First-principles data

With PBE, we obtain for orthorhombic UNb3B6 (space group Amm2, #38) a largest atomic moment of 0.93 μB, a magnetisation of 0.00 T, a size of the spin polarisation at Fermi level of 0.0 % and a lead of parallel spins over the best other order of -11 meV per magnetic atom.
With r²SCAN, we obtain for orthorhombic V4RhPtB4 (space group Pmmm, #47) a shear modulus of 117 GPa and a Young's modulus of 307 GPa.
With r²SCAN, we obtain for CoPd (space group R-3m) a magnetic moment of 1.1 μB per atom. In the lab, CoPd (alloy, Fm-3m) shows a saturation moment per atom of 1.165 μB (magnetic induction).
Calculations on cubic ScMgRuCu (space group F-43m, #216) with r²SCAN yield a density of 6.18 g/cm³, an energy above competing phases of 103 meV/atom, a cohesive energy of 4.21 eV/atom and a states at Fermi level of 0.25 per eV per atom.
With r²SCAN+rVV10, we obtain for boron oxide-I a magnetic moment of 0.0 μB per atom.
With r²SCAN, we obtain for orthorhombic Sc2Ni2CuSi5 (space group Ibam, #72) a volume of 14 Å³ per atom.
Calculations on tetragonal RbK2Br3 (space group I4/m, #87) with r²SCAN+rVV10 yield a density of 2.81 g/cm³, an energy above competing phases of 46 meV/atom and a cohesive energy of 3.12 eV/atom.
Calculations on rhombohedral Cs5CuAs2 (space group R-3m, #166) with r²SCAN+rVV10 yield a density of 4.84 g/cm³ and a cohesive energy of 2.24 eV/atom.
With r²SCAN, we obtain for AgSnTe2 (space group Pmmn) a density of 7.18 g/cm³, an energy above competing phases of 24 meV/atom and a states at Fermi level of 0.33 per eV per atom.
With r²SCAN, we obtain for hexagonal GdZr2B6 (space group P6/mmm, #191) a largest atomic moment of 7.06 μB, a magnetisation of 0.86 T, a size of the spin polarisation at Fermi level of 9 % and a lead of parallel spins over the best other order of 1 meV per magnetic atom.
Calculations on rhombohedral uranium antimonide (USb) (space group R-3m, #166) with PBE yield a formation energy of -0.2 eV per atom. As measured, USb (Fm-3m) has a formation enthalpy of -138.5 kJ/mol, or -0.7177 eV/atom (298.15 K, direct reaction calorimetry).
With HSEsol, we obtain for cubic Rb2NaBiCl6 (space group Fm-3m, #225) a calculated band gap of 4.6 eV.